BiSe (P-3m1) | r²SCAN+D4 | volume: 30.1 Å³/atom; vs measured: BiSe (Fm-3m): volume = 26.87 Å³/atom (diffraction)
YNp2 intermetallic (Cmmm) | DFT (r2SCAN) | volume: 28.0 Å³/atom
Ge1 O5 V2 (Cmcm) | DFT (r2SCAN) | volume: 11.0 Å³/atom
calcium magnesium telluride (Ca3MgTe4) (R-3m) | r²SCAN+rVV10 | volume: 30.4 Å³/atom
Y12Co4H (P1) | DFT (r2SCAN) | volume: 25.1 Å³/atom
Fe6Ga2Al intermetallic (C2/m) | DFT (r2SCAN) | volume: 12.5 Å³/atom
Ba2CeRuO6 (Fm-3m) | DFT (r2SCAN) | volume: 15.0 Å³/atom
Nb3V (Fm-3m) | r²SCAN+rVV10 | volume: 17.1 Å³/atom
cesium potassium antimonide (CsK2Sb) (P-3m1) | HSE06+D3 | volume: 42.9 Å³/atom
SrZn4 (I4/mmm) | DFT (r2SCAN) | volume: 20.0 Å³/atom
Li4CaO (P3m1) | DFT (r2SCAN) | volume: 20.1 Å³/atom
Nb1 O5 Sb1 (Cc) | DFT (r2SCAN) | volume: 11.8 Å³/atom